With GGA-PBE, we obtain for monoclinic Al3Ga2P3As2 (space group Cm) a mean distance from Al to its 4 nearest neighbours of 2.426 Å.
Calculations on orthorhombic MoSeTe (space group Pnma) with PBE+D3(BJ) yield a formation energy of -0.37 eV/atom.
Calculations on a neutral Mg vacancy (site 1 of 3) in MgMnTe2 (space group P3m1) (36-atom cell) with PW91+U yield a net spin moment of the cell of 43 μB and a largest spin moment on one atom of 4.582 μB.
Measurements on the (0001) surface of Ti (P63/mmc) find a work function of 4.45 eV ((0001) face). Calculations on the (0001) surface plane of hcp Ti (4.6 Å slab) with GGA-PBEsol yield a work function of 3.78 eV.
Calculations on the (100) surface plane of orthorhombic HfNF (space group Pmn21) (5.0 Å slab) with GGA-PBE yield an electron affinity of 3.67 eV.
Calculations on silicon at the aluminum position (Si_Al) (site 2 of 4) in orthorhombic TiTaAl4 (space group Imma) (1 of 16 replaced) with GGA-PBE yield a lattice constant a of 3.939 Å, a lattice constant b of 3.968 Å, a lattice constant c of 24.52 Å, a mean distance from the doped site to its 12 nearest neighbours of 2.798 Å and a change in volume per atom of -0.663 %.
As measured, undoped ZnGeP2 (I-42d) has a band gap of 2.2 eV. Calculations on a neutral vacant zinc site (Va_Zn) in chalcopyrite ZnGeP2 (space group I-42d) (32 atoms/cell) with GGA-PBEsol yield a calculated widest gap near the Fermi level of 1.007 eV and a calculated gap between filled and empty levels of 0.000 eV.
Calculations on a (100)-cut slab of KMgBi (roughly 7 angstroms thick, using the ordered phase's crystallographic axes, outermost potassium atoms replaced by indium) with HSE06 hybrid DFT yield an ionization potential of 4.72 eV.
Measurements on LiPd (P-6m2) find a = 2.767, c = 4.149 Å (diffraction). Calculations on LiPd (space group P-6m2) with GGA-PBEsol yield a lattice constant a of 2.746 Å and a lattice constant c of 4.174 Å.
With r2SCAN+D3(BJ), we obtain for monoclinic InGaSSe (space group Cm) a formation energy of -0.70 eV/atom.
With DFT-LDA, we obtain for the (010) surface plane of orthorhombic ordered W0.25Mo0.75 (space group Cmmm) (8.9 Å slab) a work function of 4.92 eV.
With HSE06@PBE, we obtain for the (100) surface plane of monoclinic Ga2O3 (17.9 Å slab) an ionization potential of 8.39 eV.
Calculations on the (010) surface plane of orthorhombic VWSi4 (space group Cmmm) (11.7 Å slab) with PBE+rVV10L yield a density of states within about 0.2 eV of the Fermi level of 0.590 states/eV per atom.
With PET-OMat-S (machine-learned potential), we obtain for orthorhombic ScTaGa2As2 (space group F222) a formation energy of -0.38 eV/atom.
With r2SCANh, we obtain for černýite (Cu2CdSnS4) a calculated gap between filled and empty levels of 0.910 eV.
With PW91, we obtain for tetragonal Hf2Pd (space group I4/mmm) a density of states within about 0.2 eV of the Fermi level of 0.607 states/eV per atom and a mean Fermi velocity of 4.739 10⁵ m/s.
With GGA-PBEsol, we obtain for the (0001) surface plane of hexagonal Mg3Au (space group P63/mmc) (8.5 Å slab) a density of states within about 0.2 eV of the Fermi level of 0.350 states/eV per atom.
With GGA-PBEsol, we obtain for a neutral Sb vacancy (site 1 of 2) in Ga2AsSb (space group R3m) (32-atom cell) a mean outward shift of the defect site's first shell of neighbours of -0.262 Å and a largest shift of a host atom of 0.457 Å.
Calculations on trigonal Mg2CdZn3O6 (space group P31m) with GGA-PBE yield a formation energy of -1.75 eV/atom.
Calculations on a neutral titanium-on-hafnium antisite defect (Ti_Hf) in monoclinic Hf2TiSe6 (space group C2/m) (27 atoms per supercell, pure elements as reference) with rev-vdW-DF2 yield a formation energy of 0.65 eV.
With GGA-PBE, we obtain for a (001)-cut slab of CuAuSn (roughly 13 angstroms thick) a density of states within about 0.2 eV of the Fermi level of 0.338 states/eV per atom.
Calculations on a neutral indium-on-antimony antisite defect (In_Sb) (next to 3 Al and 1 In) in monoclinic In2GaAl2Sb5 (space group Cm) (30 atoms per supercell, pure elements as reference) with DFT-LDA (remark: doubtful: it includes the strain energy of another functional's geometry) yield a formation energy of 1.74 eV.
With HSE06@PBE, we obtain for triclinic Ag2Mg4Ga2Se3S5 (space group P1) a calculated band gap of 2.97 eV.
With GGA-PBE, we obtain for the (11-20) surface plane of rhombohedral ordered Mg0.5Cd0.5Se (space group R3m) (10.8 Å slab) an electron affinity of 4.11 eV.